With r2SCAN meta-GGA, we obtain for PrZr2F11 (space group Ibam) a formation energy of -4.2 eV/atom.
Calculations on orthorhombic LaIrGe₂ (space group Immm, orthorhombic) with GGA-PBEsol yield a formation energy of -0.8 eV/atom.
Calculations on Heusler Ni2MnGe (space group Fm-3m) with r2SCAN meta-GGA yield a formation energy of -0.3 eV/atom.
With r2SCAN meta-GGA, we obtain for GdPt3Ge (space group P4mm) a formation energy of -1.0 eV/atom.
Calculations on orthorhombic MoRhP (space group Pnma, orthorhombic) with r2SCAN meta-GGA yield a formation energy of -0.6 eV/atom.
With HSE06+D3, we obtain for trigonal ordered BiBr₁.₅Cl₁.₅ (space group P3, trigonal) a formation energy of -0.9 eV/atom.
Calculations on orthorhombic NbFeP (space group Pnma, orthorhombic) with r2SCAN meta-GGA yield a formation energy of -0.8 eV/atom.
Experiment gives CuI (marshite, F-43m) a formation enthalpy of -67.8 kJ/mol (298 K). With r2SCAN+rVV10, we obtain for tetragonal CuI (space group P4₂/mnm, tetragonal) a formation energy of -0.1 eV/atom.
Calculations on tetragonal DyPdAuSi₂ (space group I4̄m2, tetragonal) with r2SCAN meta-GGA yield a formation energy of -0.8 eV/atom.
With r2SCAN meta-GGA, we obtain for monoclinic ScNbO₄ (space group P2₁/c, monoclinic) (spin-paired calculation) a formation energy of -3.3 eV/atom.
Calculations on cubic Sc₃Re (space group Fm3̄m, cubic) with GGA-PBE yield a formation energy of 0.1 eV/atom.
With r2SCAN meta-GGA, we obtain for tetragonal PrCo₂Ga₆ (space group P4/mmm, tetragonal) a formation energy of -0.3 eV/atom.
Calculations on SmRh2B2C (space group P4/mmm) with r2SCAN meta-GGA yield a formation energy of -0.5 eV/atom.
With r2SCAN meta-GGA, we obtain for tetragonal Tl₂MgCl₄ (space group I4/mmm, tetragonal) a formation energy of -1.6 eV/atom.
Experimentally, Ni2MnAl (alloy, Pm-3m) has a formation enthalpy of -128 kJ/mol (high-temperature direct reaction calorimetry). With r2SCAN meta-GGA, we obtain for Ni2MnAl (space group Fm-3m) a formation energy of -0.5 eV/atom.
Calculations on PbThOS2 (space group P4/nmm) with r2SCAN+rVV10 yield a formation energy of -2.3 eV/atom.
With r2SCAN meta-GGA, we obtain for monoclinic Li₂Ac₃Rh₇ (space group Cm, monoclinic) a formation energy of -0.4 eV/atom.
Calculations on LiMgRhSn (space group F-43m) with r2SCAN meta-GGA yield a formation energy of -0.6 eV/atom.
Calculations on hexagonal KAs₄O₆I (space group P6/mmm, hexagonal) with optB86b-vdW yield a formation energy of -1.4 eV/atom.
Measurements on VPt2 (Immm) find a formation enthalpy of -111.6 kJ/mol (direct synthesis calorimetry at 1473 K). With GGA-PBE, we obtain for MoPt2-type VPt₂ a formation energy of -0.6 eV/atom.
With r2SCAN+rVV10, we obtain for InOBr (space group P4/nmm) a formation energy of -1.4 eV/atom.
Calculations on full-Heusler Ni₂ZrSn with r2SCAN meta-GGA yield a formation energy of -0.5 eV/atom.
Calculations on tetragonal CsLa₂Bi (space group I4/mmm, tetragonal) (spin-paired calculation) with GGA-PBE yield a formation energy of -0.4 eV/atom.
Calculations on monoclinic Pr₂Co₂Si₂I (space group C2/c, monoclinic) with r2SCAN meta-GGA yield a formation energy of -0.9 eV/atom.
With r2SCAN+rVV10, we obtain for tetragonal YBi₂O₄I (space group P4/mmm, tetragonal) a formation energy of -2.2 eV/atom.
With r2SCAN meta-GGA, we obtain for monoclinic LaThB₂C₂ (space group P2/m, monoclinic) a formation energy of -0.5 eV/atom.
With r2SCAN+rVV10, we obtain for rhombohedral MgInCl₃ (space group R3̄, rhombohedral) a formation energy of -1.7 eV/atom.
Calculations on trigonal ZrCu₂As₂ (space group P3̄m1, trigonal) with r2SCAN meta-GGA yield a formation energy of -0.6 eV/atom.
Calculations on ZrHg3 (space group Pm-3m) with r2SCAN meta-GGA yield a formation energy of -0.1 eV/atom.
Experiment gives ThC2 (C2/c) a formation enthalpy of -117.2 kJ/mol (monoclinic, 298 K). Calculations on α-ThC2 (space group C2/c) with r2SCAN+rVV10 yield a formation energy of -0.4 eV/atom.
Calculations on monoclinic KLi₂(OH)₃ (space group P2₁/m, monoclinic) with r2SCAN+rVV10 yield a formation energy of -1.6 eV/atom.
Measurements on AlO(OH) (boehmite, Cmcm) find a formation enthalpy of -1000 kJ/mol, or -2.591 eV/atom (298 K). With r2SCAN+rVV10, we obtain for δ-AlO(OH) (space group Pmn2₁, orthorhombic) a formation energy of -2.5 eV/atom.